Calculations on Hf3MoC4 in Pm-3m with DFT (PBEsol) yield a bulk modulus of 276 GPa.
With PET-OMat-S (machine-learned potential), we obtain for CaHfCu2 in P4/mmm a bulk modulus of 66 GPa.
With DFT (PBEsol), we obtain for LaInTe$_{2}$ in No. 38 a bulk modulus of 53 GPa.
Calculations on Hg$_{4}$MgS$_{4}$Te in No. 44 with PET-MAD-S 1.6 (machine-learned potential) yield a bulk modulus of 52 GPa.
Calculations on PbNb$_{2}$O$_{6}$ in No. 12 with MACE-MPA-0 (machine-learned potential) yield a bulk modulus of 91 GPa.
Calculations on orthorhombic SnS in No. 62 (pressurized to 1.5 GPa) with DFT (PBEsol) yield a bulk modulus of 48 GPa. When SnS (Pnma) is measured, the bulk modulus is 36.6 GPa (synchrotron powder XRD under pressure).
Calculations on MnAl$_{2}$Si in No. 194 with DFT (PBEsol) yield a bulk modulus of 149 GPa.
Calculations on Cs$_{6}$Ag$_{3}$AuI$_{2}$ in No. 107 with DFT (PBEsol) yield a bulk modulus of 11 GPa.
With PET-OMat-S (machine-learned potential), we obtain for RbZnBi in P-6m2 a bulk modulus of 18 GPa.
Calculations on ZrTaPt in P4/nmm with DFT (PBEsol) yield a bulk modulus of 170 GPa.
Calculations on MgCd2ZnS4 in Pm with PBE0-1/3 yield a bulk modulus of 65 GPa.
With GFN1-xTB (tight binding), we obtain for In$_{4}$GaP$_{3}$As$_{2}$ in No. 160 a bulk modulus of 63 GPa.